First-principles data

Mn3Sn2Se2 in R-3m, no spin | r2SCAN meta-GGA (remark: doubtful: it includes the strain energy of another functional's geometry) | energy relative to the ferromagnetic start 896.6 meV per Mn atom
tetragonal Mn₂CoAl₃ in P4/mmm, +3% biaxial strain in the (001) plane, other dimensions held | GGA-PBEsol | mean distance to the nearest neighbour 2.548 Å | shortest distance from Mn to its first shell of neighbours 2.612 Å | longest distance from Mn to its first shell of neighbours 2.850 Å
rhombohedral potassium niobate, +0.75% shear strain between [11-20] and [1-100] | HSE06 hybrid DFT | electron effective mass 0.81 m_e
trigonal Pd₂Ni in P-3m1 | HSE06 hybrid DFT | calculated band gap 0.00 eV
tetragonal PbCd₄S₅ in I4/mmm | r2SCAN meta-GGA | formation energy -0.67 eV/atom
orthorhombic Nb₅Ir in Cmmm, at 8 GPa | GGA-PBEsol | volume 16.2 Å³/atom
ZrCrAs in Pnma | MACE-MPA-0 (machine-learned potential) | bulk modulus 136 GPa
Ti4InN2S in P-6m2, -1.2% biaxial strain in the (11-20) plane | HSE06 hybrid DFT | volume 12.8 Å³/atom
monoclinic CdSbI in P2₁/m | SevenNet-0+D3(BJ) (machine-learned potential) (remark: doubtful: the cell is unstable against strain in DFT) | bulk modulus 19 GPa
Nb5Mo in Cmmm | optB88-vdW | volume 17.7 Å³/atom
monoclinic Pb₆S₂SeTe₃ in C2/m, +1.5% biaxial strain in the (001) plane | rMGGAC (remark: doubtful) | refractive index at 589 nm 5.256
tetragonal tristrontium aluminate in I4/mmm, +2.4% biaxial strain in the (100) plane, other dimensions held | DFT-LDA | hole mass (harmonic mean over directions) 1.081 m_e
tetragonal BaHgSb₂ in P4/nmm | GGA-PBEsol (remark: doubtful) | density of states within about 0.2 eV of the Fermi level 0.216 states/eV per atom
trigonal TaV₅ in P-3m1 | PET-OMat-S (machine-learned potential) | shear modulus (Hill average) 19.66 GPa | Young's modulus (Hill average) 56.73 GPa | elastic constant C11 190.2 GPa | elastic constant C12 158.0 GPa | elastic constant C13 150.2 GPa | elastic constant C33 197.0 GPa
tetragonal Fe₂Rh₅Pt in I4/mmm | r2SCAN meta-GGA | magnetic moment 1.03 μB/atom
monoclinic strontium superoxide in C2/c, +1.2% shear strain between [100] and [010] | GGA-PBEsol | density of states within about 0.2 eV of the Fermi level 1.060 states/eV per atom | energy relative to the unstrained cell 0.097 meV/atom | shear stress 0.225 GPa
Pb3Te2Br2 in C2/m | GGA-PBEsol (remark: doubtful) | mean electronic relative permittivity 11.05 | long-wavelength refractive index (mean over directions) 3.324
NaCl-type uranium antimonide | HSE06 hybrid DFT | density of states within about 0.2 eV of the Fermi level 0.193 states/eV per atom | spin polarisation near the Fermi level 59.62 % | largest spin moment on one atom 2.768 μB [expt.: ordered moment 2.8 μB (for U)]
monoclinic Tl₅Br₄I in C2/m | PET-OMAD-S (machine-learned potential) | lowest optical phonon at the zone centre (negative if imaginary) 25.77 cm⁻¹
tetragonal V₃Ir₂ in P4/mmm | BLYP | density of states within about 0.2 eV of the Fermi level 1.111 states/eV per atom
tetragonal ZrPt₆Al in P4/mmm | r2SCAN+SOC | calculated band gap 0.00 eV
TiMoPt4 in Pmmm | GGA-PBEsol | formation energy -0.66 eV/atom
RhNiAgTi3 in Amm2 | MACE-MPA-0 (machine-learned potential) | volume 15.3 Å³/atom
rhombohedral ScCu₃AlO₆ in R3m | GGA-PBEsol | density 4.972 g/cm³ | mean distance to the nearest neighbour 1.924 Å | lattice constant a 3.187 Å | lattice constant c 40.84 Å | mean distance from the Cu site to its 4 nearest neighbours 1.949 Å